DFT results

1. MgPbS2(11-20) surface (R-3m, no. 166), 9.7 Å film: r2SCAN+rVV10 calculated lowest direct bandgap 1.005 eV
2. CsAlH2 (Cmcm): HSE06 calculated lowest direct bandgap 1.401 eV, directionally averaged hole effective mass (harmonic mean) 0.339 m_e
3. CoPSe (Pbca): HSE06 calculated lowest direct bandgap 1.783 eV
4. Hf2TiO6 (P42/mnm), (001) surface, 4.7 Å film: HISS calculated lowest direct bandgap 4.028 eV
5. Rb2KOCl (Cmcm, no. 63): HSE06 calculated lowest direct bandgap 2.466 eV
6. WMoS3Se (C2/m), sheet, 3 layers: rVV10 calculated lowest direct bandgap 1.379 eV
7. ordered MgSn0.5Si0.5P2(100) surface (I-4, no. 82), 14.5 Å film: HSE06 calculated lowest direct bandgap 1.686 eV
8. LaCN2F(110) surface (P21/m, no. 11), 6.3 Å film: HSE06 (remark: doubtful: the cells may differ in a second way, such as a distortion that only some of them made, so their differences needn't come from the stated change) calculated lowest direct bandgap 4.931 eV
9. TlAsTe2(11-20) surface (R3m, no. 160), 8.3 Å film: HSE03 calculated lowest direct bandgap 1.307 eV
10. hafnium triselenide (HfSe3) (P21/m, no. 11): mBEEF calculated lowest direct bandgap 1.053 eV
11. SrBiO3, (11-20) surface slab, about 12 Å thick (on the ordered crystal's own axes), with Se for the outermost O: HISS calculated lowest direct bandgap 1.921 eV
12. ordered Sn0.5Ge0.5Te (Fdd2, no. 43): HSE06 calculated lowest direct bandgap 0.645 eV
13. KBaSb (F-43m), (110) surface, 11.5 Å film: r2SCAN calculated lowest direct bandgap 1.279 eV
14. Ti2Fe3Sb2(11-20) surface (R3m, no. 160), 4.2 Å film: PBEsol (remark: doubtful: the gap is so narrow that the bands may be crossed or inverted) calculated lowest direct bandgap 0.187 eV
15. Pb6STe5 (P-3m1), (10-10) surface, 7.8 Å film: HISS+SOC calculated lowest direct bandgap 0.932 eV
16. barium molybdate (BaMoO4) (P21/m, no. 11), (001) surface plane, 14.9 Å film: HSE06 calculated lowest direct bandgap 5.688 eV [measured: bulk BaMoO4 (scheelite, I41/a): optical gap 4.3 eV (powder, solid-state synthesis at 900 C, crystallite size 154 nm, UV-Vis absorption)]
17. KTaO3 (R-3), (10-11) surface, 13.6 Å film: HISS calculated lowest direct bandgap 6.582 eV [measured: bulk KTaO3 (Pm-3m): smallest direct gap 4.15 eV (295 K, spectroscopic ellipsometry)]
18. LaY3S6 (P21/m, no. 11): HSE06 calculated lowest direct bandgap 1.892 eV
19. Cs3ReO4(100) surface (I-42m, no. 121), 13.4 Å film: HSE06 calculated lowest direct bandgap 2.209 eV
20. ordered In0.6Al0.4Sb (I-4m2, no. 119): HSE06 calculated lowest direct bandgap 0.946 eV
21. Cs2HgF4(001) surface (I4/mmm, no. 139), 14.2 Å film: HSE06 calculated lowest direct bandgap 5.263 eV
22. RbLi2InCl6 (R-3), (11-20) surface, 6.4 Å film: r2SCAN calculated lowest direct bandgap 3.867 eV
23. trirutile zinc tantalate(100) surface, 9.5 Å film: r2SCAN calculated lowest direct bandgap 3.835 eV [measured: bulk ZnTa2O6 (Pbcn): band gap 4.36 eV]
24. Ba2Zn2SiSn (P-6m2), (11-20) surface, 6.7 Å film: HISS (remark: doubtful) calculated lowest direct bandgap 0.266 eV